Task: estimate the r2SCAN+rVV10 result for Hf6CO2 [No. 162].
Answer: cell volume per atom 15.4 A^3/atom

Task: estimate the HSE06 hybrid DFT result for MgMnMo2O8 [P2] (+1% biaxial strain in the (010) plane).
Answer: cell volume per atom 11.3 A^3/atom

Task: estimate the HSE12s result for Zr2WAl2 [No. 127].
Answer: cell volume per atom 18.4 A^3/atom

Q: What does HSE06 hybrid DFT give for IrCuAl2 [No. 67]?
A: The cell volume per atom is 13.3 A^3/atom.

Q: What does r2SCAN meta-GGA give for NbAu [No. 62]?
A: The cell volume per atom is 17.7 A^3/atom.

Q: What does SevenNet-0 (machine-learned potential) give for YScO4 [No. 8]?
A: The cell volume per atom is 12.1 A^3/atom.

Q: What does MACE-MPA-0 (machine-learned potential) give for Ba2ZnAl [No. 44] (-0.75% biaxial strain in the (100) plane)?
A: The cell volume per atom is 32.7 A^3/atom.

Q: What does SevenNet-l3i5 (machine-learned potential) give for ScZr4TiGe4 [No. 83]?
A: The cell volume per atom is 19.3 A^3/atom.

Q: What does r2SCAN meta-GGA give for Ag2MgGeS2Se2 [Fmm2]?
A: The cell volume per atom is 24.1 A^3/atom.

Q: What does PET-MAD-S 1.6 (machine-learned potential) give for arsenic tritelluride [No. 167]?
A: The cell volume per atom is 31.2 A^3/atom.
As measured, As2Te3 (C2/m) has a volume of 28.25 Å³/atom (diffraction).

Task: estimate the DFT-LDA result for ZrGe2O6 [No. 162].
Answer: cell volume per atom 10.2 A^3/atom

Q: What does r2SCAN meta-GGA give for SnGe2C3Si2 [No. 1] (-1.2% biaxial strain in the (001) plane)?
A: The cell volume per atom is 14.1 A^3/atom.

Task: estimate the r2SCAN+SOC result for La2Au3Al4Ge [No. 115].
Answer: cell volume per atom 20.6 A^3/atom

Task: estimate the r2SCAN meta-GGA result for W8Pt [No. 139].
Answer: cell volume per atom 16.0 A^3/atom

Q: What does MACE-MPA-0 (machine-learned potential) give for TaTi3 [No. 139] (remark: doubtful: it relaxed to a cell whose proportions differ from the given one's by over 8%)?
A: The cell volume per atom is 17.4 A^3/atom.

Task: estimate the r2SCAN meta-GGA result for AgAlTe2 [I-42d] (+1.5% biaxial strain in the (100) plane).
Answer: cell volume per atom 31.0 A^3/atom
As measured, unstrained AgAlTe2 (I-42d) has a volume of 29.31 Å³/atom (diffraction).